DFT results

compound & space group & system & theory & remark & result & lab value \\
\hline
Be₇CdS₅Se₃ & #156 & - & vdW-DF2 & - & harmonic average of the effective mass of holes over crystal directions 0.705 mₑ; median optical transition energy 6.888 eV & - \\
Pb₃STe₂ & #71 & +1.5% (010) biaxial strain & GLLB-SC & - & harmonic average of the effective mass of holes over crystal directions 0.163 mₑ & - \\
CuScSe₂ & #166 & - & DFT-LDA & - & harmonic average of the effective mass of holes over crystal directions 0.360 mₑ & - \\
GaAlS₂ & #8 & fixed AlGaSe₂ cell & r2SCAN+D3(BJ) & - & harmonic average of the effective mass of holes over crystal directions 0.833 mₑ & - \\
C₄H₄I₂ZnN₂ & #74 & - & TASK & - & harmonic average of the effective mass of holes over crystal directions 0.754 mₑ & - \\
ZnHg₂PbTe₄ & #160 & - & DFT-LDA & - & harmonic average of the effective mass of holes over crystal directions 0.214 mₑ & - \\
W₄SeTe₇ & #6 & +0.8% axial strain in the [100] direction & rev-vdW-DF2 & doubtful & harmonic average of the effective mass of holes over crystal directions 1.397 mₑ & - \\
Al₄BAs₃Sb₂ & #8 & - & optB88-vdW & - & harmonic average of the effective mass of holes over crystal directions 0.230 mₑ & - \\
Cd₄PbSe₅ & #44 & - & GGA-PBEsol & - & harmonic average of the effective mass of holes over crystal directions 2.308 mₑ & - \\
chalcopyrite GaAgSe₂ & #122 & strained +2.25% in shear between [110] and [001] & GGA-PBEsol & doubtful: the gap is so narrow that the bands may be inverted & harmonic average of the effective mass of holes over crystal directions 0.085 mₑ & - \\
Al₆Si₅ & #167 & at 20 GPa & r2SCAN meta-GGA & - & harmonic average of the effective mass of holes over crystal directions 0.348 mₑ & - \\
SiSb₄Te₇ & #164 & - & r2SCAN+rVV10 & doubtful: the gap is so narrow that the bands may be inverted & harmonic average of the effective mass of holes over crystal directions 0.054 mₑ & - \\
CO2 & Pbcn & at 3 GPa & PBEsol+D3(BJ) & doubtful & harmonic average of the effective mass of holes over crystal directions 2.507 mₑ & - \\
As₂O₃ & #160 & - & DFT-LDA & doubtful: it relaxed to a cell whose proportions differ from the given one's by over 8% & harmonic average of the effective mass of holes over crystal directions 0.666 mₑ & - \\
BiAg₂SbS₂Cl₄ & #38 & - & r2SCAN meta-GGA & - & harmonic average of the effective mass of holes over crystal directions 0.965 mₑ & - \\
ScY2Ga2N5 & Imm2 & - & mTASK & - & harmonic average of the effective mass of holes over crystal directions 2.991 mₑ & - \\
C₄H₄GaI₃N₂ & #2 & +1.6% (001) biaxial strain, out-of-plane dimension fixed & rVV10 & doubtful & harmonic average of the effective mass of holes over crystal directions 1.760 mₑ & - \\
beta-Ga₂Se₃ & #9 & [001] axis strained by +2%, remaining dimensions unchanged & r2SCAN meta-GGA & - & harmonic average of the effective mass of holes over crystal directions 0.429 mₑ; strain-induced change in total energy 2.448 meV per atom; σ_uniaxial (tensile > 0) 1.656 GPa & - \\
Ca₂GeS₄ & #11 & - & GLLB-SC & - & harmonic average of the effective mass of holes over crystal directions 0.761 mₑ & - \\
Pd₄Ti₂HfSb₄ & #40 & - & GGA-PBEsol & doubtful & harmonic average of the effective mass of holes over crystal directions 0.605 mₑ & - \\
C10H6Ga2F4N4 & C2/m & - & rVV10 & doubtful & harmonic average of the effective mass of holes over crystal directions 2.226 mₑ & - \\
BaSr₄S₅ & #139 & - & DFT-LDA & - & harmonic average of the effective mass of holes over crystal directions 0.490 mₑ & - \\
InBNP & #12 & - & MGGAC & - & harmonic average of the effective mass of holes over crystal directions 0.465 mₑ & - \\
delta-GaSe & - & strained +1.5% in shear between [11̄00] and [112̄0] & GAM & - & harmonic average of the effective mass of holes over crystal directions 0.279 mₑ & GaSe (P63mc): hole mass 2.16 m_e (film, 1 layer, in the basal plane, room-temperature ARPES) \\